compound & space group & system & functional & remark & result & experiment \\
\hline
hexagonal KS & P-6m2 & - & DFT-LDA & - & volume per atom 27.7 Å^3/atom & - \\
hexagonal CaAuAs & P-6m2 & under uniaxial strain of +1.5% in the [1-100] direction & HSE & - & lowest zone-center optical phonon frequency (negative if imaginary) 44.89 cm⁻¹ & - \\
monoclinic Na4HCl2Br & P2/m & - & PET-OMAD-S+D3(BJ) (machine-learned potential) & - & heat of formation -1.44 eV/atom & - \\
hexagonal MoVS2Se2 & P-6m2 & - & HSE06+D3(BJ) & - & heat of formation -0.94 eV/atom & - \\
monoclinic ordered Sn0.5Ge0.25Si0.25 & C2 & under uniaxial strain of +2.4% in the [100] direction, other dimensions fixed & HSE & doubtful & computed Eg 0.38 eV & - \\
CsNbI6 & R-3m & - & GGA-PBEsol & - & C44 -3.46 GPa & - \\
orthorhombic GaAl2P3 & C222_1 & - & GW (G₀W₀@r²SCAN) & - & computed Eg 2.38 eV & - \\
tetragonal Co2FeAl & P4/mmm & - & BLYP & - & computed Eg 0.00 eV & - \\
orthorhombic Ba3Sr4O7 & Immm & under uniaxial strain of -3.6% in the [001] direction & r²SCAN & - & volume per atom 18.7 Å^3/atom & - \\
rhombohedral CaSnSe2 & R-3m & - & DFT-LDA & - & electron effective mass 0.19 m_e & - \\
rhombohedral ScNaSe2 & R3m & - & GGA-PBEsol & - & lowest zone-center optical phonon frequency (negative if imaginary) 78.56 cm⁻¹; ε∞ (isotropic average) 6.653; mean long-wavelength refractive index 2.579; birefringence (ne − no) -0.601 & - \\
orthorhombic PdSbAs & Pmn2_1 & +1.6% equibiaxial strain in (001) & r²SCAN & - & lowest zone-center optical phonon frequency (negative if imaginary) 83.19 cm⁻¹ & - \\
orthorhombic LuBO3 & Pmmn & - & DFT-LDA & - & volume per atom 11.2 Å^3/atom & LuBO3 (R-3c): volume = 11.31 Å³/atom (diffraction) \\
Heusler MnCo2Si & Fm-3m & +1% biaxial strain in the (001) plane & r²SCAN & - & crystal density 7.590 g cm⁻³; mean nearest-neighbor separation 2.426 Å; minimum first-shell coordination distance d_min of Mn 2.426 Å; largest Mn–ligand distance in the first coordination shell 2.426 Å; out-of-plane strain ε⊥ for the (001) orientation -1.021 % & - \\
cubic ScCdNi4 & F-43m & - & r²SCAN & - & a-axis length 6.812 Å; crystal density 8.241 g cm⁻³; mean nearest-neighbor separation 2.541 Å; minimum first-shell coordination distance d_min of Ni 2.399 Å; largest Ni–ligand distance in the first coordination shell 2.418 Å & - \\
SrPbO2 & Pmmn & on the lattice of SrSnO2 & DD-r²SCANH & - & computed Eg 2.77 eV & - \\
rhombohedral TiAs2S6 & R3 & +1.5% equibiaxial strain in (0001) & HSE06+D3 & without LO-TO splitting & top zone-centre optical mode 418 cm⁻¹ & - \\
La6Sb3Se2S & C2/m & +1.5% uniaxial strain along [010] & GGA-PBEsol & - & computed Eg 0.00 eV & - \\
hexagonal Ti2AlN & P6_3/mmc & - & WC & - & D(E) averaged from about 0.2 eV below to about 0.2 eV above EF 0.468 states/eV per atom & - \\
InGaAl3Sb5 & Imm2 & - & GGA-PBEsol & doubtful & ε∞ (isotropic average) 14.17; mean long-wavelength refractive index 3.764 & - \\
RuPt & P4/mmm & - & vdW-DF-cx & - & lowest zone-center optical phonon frequency (negative if imaginary) 156.1 cm⁻¹ & - \\
orthorhombic BaPtInSn2 & Imm2 & +1.6% equibiaxial strain in (001) & optB88-vdW & - & volume per atom 28.1 Å^3/atom & - \\
Sc2Te3 & C2/c & - & WC & - & D(E) averaged from about 0.4 eV below to about 0.4 eV above EF 0.122 states/eV per atom & - \\
chalcopyrite CuBSe2 & - & - & GGA-PBEsol & - & lowest zone-center optical phonon frequency (negative if imaginary) 73.02 cm⁻¹; lattice thermal conductivity at 300 K, averaged over x, y and z 8.633 W/m·K; lattice thermal conductivity perpendicular to the c axis at 300 K 8.419 W/m·K; lattice thermal conductivity parallel to c (300 K) 9.062 W/m·K; mean κ_lat of the monoisotopic crystal at T = 300 K 8.977 W/m·K & - \\